## ordered Mg0.5Zn0.5O (R-3m), uniaxially strained by +1.6% along [1-100]
DFT (LDA) results
atomic volume: 9 Å³ per atom

## ScIrSi3 (I4mm)
AM05 results
atomic volume: 16 Å³ per atom

## CaMg2As2 (P-3m1)
DFT-PBEsol results
atomic volume: 23 Å³ per atom
experimental value: volume 23.26 Å³/atom (diffraction)

## Ta3Sn (Pm-3n)
DFT-PBEsol results
atomic volume: 18 Å³ per atom
experimental value: volume 18.36 Å³/atom (diffraction)

## AlBAs2 (P-4m2)
optB88-vdW results
atomic volume: 19 Å³ per atom

## B2 RhAl
DFT-PBE results
atomic volume: 14 Å³ per atom

## hexagonal LaCl3 (P63/m), -1.5% biaxial strain in the (0001) plane
DFT-PBEsol results
atomic volume: 25 Å³ per atom

## WTaC (R3m)
SevenNet-l3i5 (machine-learned potential) results
atomic volume: 14 Å³ per atom

## Mo, 10 GPa
AM05 results
atomic volume: 15 Å³ per atom
experimental value: Mo (Im-3m) at ambient pressure: volume 15.59 Å³/atom (diffraction)

## CuAu-I Ga0.5Al0.5As
DFT-PBEsol results
atomic volume: 23 Å³ per atom

## ZrScNi4Si4 (Cmmm)
PET-OMAD-S (machine-learned potential) results
atomic volume: 13 Å³ per atom

## CsO (Immm), +1.2% biaxial strain parallel to (001)
PET-MAD-S 1.6 (machine-learned potential) results
atomic volume: 27 Å³ per atom
experimental value: unstrained CsO (Immm): volume 26.11 Å³/atom (diffraction)

## Ru3Rh (P-6m2)
DFT-r2SCAN results
atomic volume: 14 Å³ per atom

## LiZnP (F-43m), uniaxially strained by -2.25% along [111]
DFT-PBEsol results
atomic volume: 15 Å³ per atom
experimental value: unstrained LiZnP (F-43m): volume 16.08 Å³/atom (diffraction)

## K2ClF (P4/mmm)
DFT (LDA) results
atomic volume: 24 Å³ per atom

## IrO2 (P42/mnm), -2.4% biaxial strain in the (001) plane
SevenNet-0 (machine-learned potential) results
atomic volume: 11 Å³ per atom
experimental value: unstrained IrO2 (P42/mnm): volume 10.68 Å³/atom (diffraction)

## rutile-type RuO2, uniaxially strained by -1% along [001]
GFN1-xTB (tight binding) results
atomic volume: 11 Å³ per atom
experimental value: unstrained RuO2 (P42/mnm): volume 10.46 Å³/atom (diffraction)

## Ru2IrNi (P-6m2)
DFT (LDA) results
atomic volume: 13 Å³ per atom

## layered alpha-LiAlO2
AM05 results
atomic volume: 8 Å³ per atom
experimental value: LiAlO2 (P41212): volume 10.52 Å³/atom (diffraction)

## BN (F-43m), -2% biaxial strain parallel to (110)
DFT-PBE results
atomic volume: 6 Å³ per atom
experimental value: unstrained BN (F-43m): volume 5.91 Å³/atom (diffraction)

## K3OI (Pm-3m)
PET-OMAD-S (machine-learned potential) results
atomic volume: 29 Å³ per atom
experimental value: volume 29.49 Å³/atom (diffraction)

## Ruddlesden-Popper Ba2ZrO4 (I4/mmm)
DFT-PBEsol results
atomic volume: 17 Å³ per atom
experimental value: volume 17.16 Å³/atom (diffraction)

## AlN, 3 GPa
optB88-vdW results
atomic volume: 11 Å³ per atom
experimental value: AlN (P63mc) at ambient pressure: volume 10.43 Å³/atom (diffraction)

## Cd2HgSeTe2 (I-4m2)
DFT-PBE results
atomic volume: 34 Å³ per atom